DFT results

rutile (titanium dioxide), uniaxial ε_[001] = +2%, ε_⊥ = 0 by HSE06 hybrid DFT => theoretical band gap 3.26 eV; vs measured: unstrained TiO2 (rutile, P42/mnm): band gap 3.0 eV (bulk)
Cd3O10Se3 in P21, under biaxial strain of -1.5% in the (010) plane by PET-MAD-S 1.6 (machine-learned potential) => volume 14.1 Å³/atom; vs measured: unstrained Cd3O10Se3 (P21): volume 14.24 Å³/atom (293 K, diffraction)
Al2Ga2Pd7 in P-6m2 by MACE-MPA-0 (machine-learned potential) => volume 15.9 Å³/atom
HfRuSe4 in P4/mmm by DFT (PBE) (remark: without LO-TO splitting) => highest zone-center phonon frequency 209 cm-1